First-principles data

## Ba2Mn2P2O (space group P63/mmc)
r2SCAN+rVV10 results
formation enthalpy: -1.45 eV atom⁻¹

## Zr6CoGa2 (space group P-62m), (11-21) facet
r²SCAN results
γ_surf: 1.75 J/m2

## Cu3SiS4 (space group Pmn21)
r²SCAN results
net spin moment: 0.00 μB/atom

## LuTiB4 (space group P6/mmm), (10-13) surface
r²SCAN results
γ_surf: 2.95 J/m2

## LiCu2O2 (space group Pnma)
r²SCAN results
maximum local moment m_max: 0.61 Bohr magnetons
net magnetization: 0.00 T
E(lowest non-FM order) − E(FM): -6 meV per magnetic atom
experiment: ordered moment = 0.85 μB (for Cu, give or take 0.15, the largest in an elliptical helix, the least 0.45 μB, at 12 K, by NMR and neutron diffraction, on a single crystal)

## Ti3C2As (space group P63/mmc)
isotropic Eliashberg theory in r2SCAN results
isotropic Eliashberg Tc (r2SCAN, SOC-corrected where applicable): 13.4 K

## Li2HgSiSe4 (space group I-42m)
HSE06 results
atomic volume: 24.0 Å³ per atom

## Ba5Au4 (space group Cmce)
PBEsol results
net spin moment: 0.00 μB/atom

## L21 Co2VAl
r²SCAN results
net spin moment: 0.50 μB/atom
experiment: saturation moment per atom = 0.412 μB (L2_1/B2, partial B2 disorder)

## CoScTe (space group F-43m)
PBEsol results
crystal density: 7.22 g/cm³
energy above the convex hull of competing phases: -16 meV/atom

## ZrTiC (space group Imma), spin-orbit: if heavy
phonons alone in r2SCAN, at 300 K results
electron-phonon resistivity ρe-ph at T = 300 K: 46.64 μΩ·cm
electron MFP at 300 K (r²SCAN, incl. SOC correction if any): 8.2 nm

## NbNiSi (space group Pnma), (013) facet, without spin polarization
r²SCAN results
E_vac − EF: 4.39 eV

## Ca2Cu3Ga6 (space group P-62m)
r²SCAN results
formation enthalpy: -0.35 eV atom⁻¹

## Hf5C4N (space group C2/m)
r²SCAN results
crystal density: 12.86 g/cm³
energy above the convex hull of competing phases: 1 meV/atom
cohesive energy of the solid: 8.05 eV atom⁻¹
DOS at the Fermi level: 0.14 per eV per atom

## In2Ti6Si2O(PO4)12 (space group R-3)
r²SCAN results
crystal density: 3.08 g/cm³
energy above the convex hull of competing phases: -5 meV/atom
cohesive energy of the solid: 5.81 eV atom⁻¹

## AgHg2AlS4 (space group I-4), temperature: 300
Boltzmann equation in PBEsol results
average phonon thermal conductivity at 300 K from Boltzmann transport with the PBEsol functional: 0.65 W m⁻¹ K⁻¹
lattice thermal conductivity along the least conductive direction at 300 K (BTE, PBEsol): 0.59 W m⁻¹ K⁻¹
PBEsol-BTE phonon thermal conductivity anisotropy factor (maximum/minimum) at T = 300 K: 1.17
mean frequency-normalised phonon broadening at 300 K from Boltzmann transport with the PBEsol functional: 5.05 %
κC/(κP + κC) at T = 300 K (PBEsol phonon BTE): 18.44 %

## CaLaFeMoO6 (space group P21)
HSE06, on the structure from r2SCAN+U results
high-frequency relative permittivity: 6.54

## Ni2FeTi3(PO4)6 (space group R3)
r2SCAN+U results
remark: the magnetic order is undecided
net spin moment: 0.00 μB/atom

## Al9Si2O16(BO3) (space group Cm)
r²SCAN results
crystal density: 3.12 g/cm³
energy above the convex hull of competing phases: 12 meV/atom
cohesive energy of the solid: 6.48 eV atom⁻¹

## CdAl10O16 (space group R3m), temperature: 300, mass of: Cd, mass: 65.4
Boltzmann equation in the hybrid HSE06, with Cd's mass set to 65.4 results
average lattice thermal conductivity at 300 K from the Boltzmann transport equation (HSE06, mass of one element changed): 11.82 W m⁻¹ K⁻¹
largest principal value of the HSE06 BTE lattice thermal conductivity tensor at 300 K after mass substitution on one element: 13.24 W m⁻¹ K⁻¹
smallest eigenvalue of κ_lat (HSE06, phonon BTE, T = 300 K, one element's mass altered): 11.11 W m⁻¹ K⁻¹
lattice thermal conductivity anisotropy ratio κ_max/κ_min at 300 K (BTE, HSE06, one element's mass changed): 1.19
HSE06-BTE mean phonon thermal conductivity κph at 300 K with no isotope disorder and the mass of one element substituted: 11.89 W m⁻¹ K⁻¹
HSE06-BTE average phonon linewidth normalized by frequency at 300 K with mass substitution on one element: 1.23 %

## CuZn2GaTe4 (space group I-42m), temperature: 300, mass of: Ga, mass: 27.0
Boltzmann equation in r2SCAN+rVV10, with Ga's mass set to 27 results
share of κ_lat due to interband phonon tunnelling at 300 K (r2SCAN, Boltzmann equation, mass substitution on one element): 0.86 %
Γ_4ph/Γ_total of heat-carrying phonons at 300 K (r2SCAN, BTE, mass of one element changed): 16.8 %
phonon MFP at 50% κL accumulation at 300 K from the r2SCAN BTE with the atomic mass of one element modified: 204.7 nm
BTE-calculated LTC along the a axis at 300 K using r2SCAN with one element assigned a different mass: 12.70 W m⁻¹ K⁻¹
b-direction κph at 300 K from the Peierls–Boltzmann equation at the r²SCAN level, with one element assigned a different atomic mass: 12.70 W m⁻¹ K⁻¹
κL along c at 300 K (r2SCAN BTE, mass of one atomic species changed): 12.62 W m⁻¹ K⁻¹

## Ni4Al3Ge (space group R-3m)
r²SCAN results
B0: 178 GPa

## BaSrCu2O4 (space group P4/mmm)
Slack's formula on r2SCAN+U's elastic constants results
phonon thermal conductivity at T = 300 K (Slack model): 13.4 W m⁻¹ K⁻¹

## Ba3Co(CN)3 (space group P63/m)
AMSET without the carriers' screening of phonons (r2SCAN's bands fitted to HSE06's, with spin-orbit coupling) results
hole mobility at 600 K (AMSET): 2 cm²/(V s)
AMSET power factor S²σ at optimal hole doping at 600 K: 4.8 μW/(cm K²)
Seebeck coefficient calculated with AMSET at 600 K and a hole concentration of 10¹⁹ cm⁻³: 532 uV/K
figure of merit zT at 600 K and optimal hole doping, using an assumed value of κl: 0.25
μh (AMSET, 600 K, second-best axis): 1 cm²/(V s)
hole POP scattering rate at 600 K (undoped crystal): 512.4 per ps

## KSrYWO6 (space group F-43m)
r²SCAN results
formation enthalpy: -2.96 eV atom⁻¹

## Hf2InN (space group P63/mmc)
r²SCAN results
spin polarization P of the electric current (P < 0 for minority spin): 0.00 %
smallest principal plasma frequency: 3.75 eV
ωp (maximum over directions): 4.21 eV
resistivity–mean free path product: 17.4 10⁻¹⁶ Ω m²
(ρλ)_min (best transport axis): 17.2 10⁻¹⁶ Ω m²
worst-axis ρλ product: 17.6 10⁻¹⁶ Ω m²

## 1T-PtTe2
G0W0@r2SCAN results
excited-electron lifetime at 2 eV from one-shot GW: 4.9 fs
inelastic mean free path (IMFP) of 2 eV electrons from G₀W₀: 3.7 nm
inelastic mean free path (IMFP) of 5 eV electrons from G₀W₀: 2.2 nm
G0W0 hole lifetime at 2 eV: 10.3 fs
inelastic scattering length of holes at 2 eV in the G0W0 approximation: 7.4 nm

## K3Ta(O2)4 (space group I-42m), (101) facet
r²SCAN results
remark: perhaps lowered by a distortion
γ_surf: 0.60 J/m2

## Zn3TeSe2 (space group Cc)
Boltzmann equation in r2SCAN+rVV10 results
fraction of the phonon thermal conductivity carried by interband tunneling at 300 K (r2SCAN BTE): 1.73 %
κL,max/κL,min (r2SCAN+vdW, 300 K): 1.15
smallest principal value of the lattice thermal conductivity tensor at 300 K from r²SCAN with van der Waals interactions: 10.34 W m⁻¹ K⁻¹
mean fractional phonon linewidth ⟨Γ/ω⟩ at T = 300 K from vdW-corrected r²SCAN: 1.0 %
orientation-averaged phonon thermal conductivity at 300 K from r²SCAN Boltzmann transport calculations: 11.22 W m⁻¹ K⁻¹

## BeSiP2 (space group I-42d)
r²SCAN results
r2SCAN Boltzmann-transport lattice thermal conductivity κl along the best-conducting direction at 300 K: 131.52 W m⁻¹ K⁻¹

## TlEr3Te2 (space group C2/m), (10-1) facet
r2SCAN+rVV10 results
γ_surf: 0.77 J/m2

## TiMo2B2 (space group P4/mbm)
r²SCAN results
formation enthalpy: -0.68 eV atom⁻¹